Calculated properties

revTPSS run on Zr2In (P63/mmc) finished: N(E) within ~0.4 eV of E_F = 1.049 states/eV per atom
vdW-DF3-opt1 run on CoSbTe (P213) finished: conduction-band effective mass = 1.47 m₀
PET-OMAD-S+D3(BJ) (machine-learned potential) run on Ga₂AlAs₃ (Cmc2₁) finished: formation energy from the elements = -0.29 eV/atom
PBEsol run on La₂SrIn (P4/mmm) (remark: doubtful) finished: N(E) within ~0.2 eV of E_F = 1.542 states/eV per atom
SCAN+rVV10 run on Au₄CuAl (Cmmm) (remark: doubtful: it includes the strain energy of another functional's geometry) finished: formation energy from the elements = -0.30 eV/atom
r2SCAN run on YCoBN (P4/nmm) finished: room-temperature resistivity = 17.1 μΩ cm
PET-MAD-S 1.6 (machine-learned potential) run on PtS (P42/mmc), +2.25% shear strain between [110] and [001] finished: ΔE vs. the undeformed cell = 0.721 meV per atom, shear component of the stress tensor = 0.559 GPa
WC run on ZrPdSn (F-43m) finished: computed minimum vertical band gap = 1.015 eV
rMS-RPBEl run on Pt₇Pd (Fm-3m) finished: volume per atom = 14.9 Å^3/atom
PET-OMAD-S (machine-learned potential) run on ordered Ga₀.₂₅Al₀.₇₅Sb₀.₂₅As₀.₇₅ (R3m), -3.6% uniaxial deformation along [1-100] (remark: without LO-TO splitting) finished: maximum zone-center phonon frequency (no LO-TO splitting) = 363 cm-1
DD-PBE0 run on ordered Mg₀.₂₅Zn₀.₇₅Se (Pmm2) finished: computed band-gap energy = 2.74 eV
B3PW91 run on GaGe₃C₃N (Pm), at the lattice parameters of GaSi₃C₃N finished: computed band-gap energy = 3.59 eV
PET-MAD-S 1.6 (machine-learned potential) run on Al₃PAs₂ (I-4m2) finished: volume per atom = 22.1 Å^3/atom
HSE06 run on ordered Mg₀.₄Cd₀.₆Se₀.₂Te₀.₈ (R3m), biaxially strained by +2.4% in the (10-10) plane finished: frequency of the lowest Γ-point optical mode (negative values denote imaginary frequencies) = 23.21 cm-1
r2SCAN run on Ga₇P₃Bi₃Sb (R3m) finished: formation energy from the elements = -0.15 eV/atom
r2SCAN run on Ru₂CuAl (Fm-3m) finished: frequency of the lowest Γ-point optical mode (negative values denote imaginary frequencies) = 155.8 cm-1
HSE06 run on CsCdP (P6₃/mmc) (remark: without LO-TO splitting) finished: maximum zone-center phonon frequency (no LO-TO splitting) = 266 cm-1
r2SCAN run on SrLa₂ZnO₅ (I4/mcm) finished: direction-averaged hole mass m_h (harmonic mean) = 1.068 m₀, Γ-point frequency of the computational cell's topmost phonon branch = 645.4 cm-1
PBEsol run on ordered Cd₀.₅Hg₀.₅S₀.₂₅Se₀.₅Te₀.₂₅ (C2) finished: transverse elastic wave velocity in the polycrystal = 1.481 km s⁻¹, Debye temperature from elastic constants = 161.9 K
OFR2 run on Ti3ReAu2 (P4/mmm) finished: volume per atom = 16.1 Å^3/atom
SevenNet-0 (machine-learned potential) run on Nb₂Mo₂CN₂ (Imm2) finished: volume per atom = 11.9 Å^3/atom
HSEsol+SOC run on IrAgSn₄ (P4/mmm) finished: computed band-gap energy = 0.00 eV
r2SCAN run on Si₂Sn (P4/nmm) finished: formation energy from the elements = 0.34 eV/atom
r2SCAN run on HfSi₂ (hafnium disilicide) (P6₄22), at the lattice parameters of TaSi₂ finished: ρ_ph(300 K) in the ab plane = 11.18 μΩ cm, phonon contribution to the c-axis resistivity at 300 K = 14.95 μΩ cm, EPC constant λ = 0.359, mean free path of electrons at 300 K = 10.71 nm; vs observed: unstrained HfSi2 (orthorhombic, Cmcm): resistivity 60 μΩ cm (298 K)
r²SCAN+SOC run on Ba₂TlInBr₅Cl (P1) finished: volume per atom = 41.9 Å^3/atom
HSE06 run on Zn₃WN₄ (I-42m) finished: computed band-gap energy = 3.34 eV; vs observed: Zn3WN4 (Pmn21): band gap 4.0 eV (powder, diffuse reflectance)
PBEsol run on Ru2Co2PtNi (P4/mmm) (remark: doubtful: the cell is unstable against strain in DFT) finished: single-crystal elastic constant C11 = 184.6 GPa, single-crystal elastic constant C12 = 356.1 GPa, single-crystal elastic constant C13 = 215.0 GPa, single-crystal elastic constant C33 = 365.5 GPa, single-crystal elastic constant C44 = 148.6 GPa
rVV10 run on CuZnSb (Cmcm) (remark: without LO-TO splitting) finished: maximum zone-center phonon frequency (no LO-TO splitting) = 216 cm-1
r2SCAN run on Zn₂GaPN₄ (I-4), biaxially strained by +1% in the (001) plane finished: volume per atom = 10.7 Å^3/atom
r²SCAN+rVV10 run on Mo3Te5Se (R3) finished: direction-averaged hole mass m_h (harmonic mean) = 0.658 m₀, Voigt–Reuss–Hill shear modulus = 23.47 GPa, isotropic Young's modulus in the Voigt–Reuss–Hill (VRH) scheme = 58.50 GPa, single-crystal elastic constant C11 = 132.3 GPa, single-crystal elastic constant C12 = 30.09 GPa
GAM run on Ca₂RhCuGa (Imm2) finished: volume per atom = 22.0 Å^3/atom
PET-OMat-S+D3(BJ) (machine-learned potential) run on ordered Ba₀.₂₅Sr₀.₇₅S (Cmmm) (remark: without LO-TO splitting) finished: maximum zone-center phonon frequency (no LO-TO splitting) = 254 cm-1